Computed values

crystal; space group; system; functional; result; observed
ordered MoS0.5Te1.5; Imm2; (010)-plane biaxial strain: +1%; optB88-vdW; "energy difference ΔE with respect to the unstrained lattice 2.522 meV per atom; mean in-plane stress σ_∥ (positive = tensile) 1.566 GPa"; -
Li4NbNi3O8; R-3m; -; DFT (r2SCAN); max. atomic spin moment m_s 1.440 μ_B; -
β-Ga2O3; C2/m; +2% uniaxial strain along [010]; DFT-PBE; calculated energy gap 1.90 eV; unstrained Ga2O3 (C2/m): band gap 4.9 eV (direct)
MnRuAs; P-62m; at 4.5 GPa; DFT-PBEsol; "cell length a 6.398 Å; lattice constant c 3.536 Å; ρ_calc 9.178 g/cm3; average nearest-neighbor distance 2.472 Å; shortest bond length from Ru to its first coordination sphere 2.411 Å; maximum distance from Ru to its first-shell neighbors 2.418 Å"; MnRuAs (P-62m) at ambient pressure: a = 6.516, c = 3.614 Å (diffraction)